DFT results

Task: estimate the r²SCAN0 result for wolframite-type MgMoO<sub>4</sub>.
Answer: average volume per atom 10.7 Å³/atom
As measured, MgMoO4 (C2/m) has a volume of 13.23 Å³/atom (293 K, diffraction).

Q: What does r²SCAN0 give for CsLiSO<sub>4</sub> in Pnma?
A: The average volume per atom is 15.9 Å³/atom.
Measurements on it find a volume of 16.19 Å³/atom (diffraction).

Q: What does r²SCAN+D4 give for orthorhombic BiTaO<sub>4</sub>?
A: The average volume per atom is 13.8 Å³/atom.
When it is measured, the volume is 13.72 Å³/atom (diffraction).

Q: What does LAK give for CsCuZrS<sub>3</sub> in Cmcm?
A: The average volume per atom is 24.9 Å³/atom.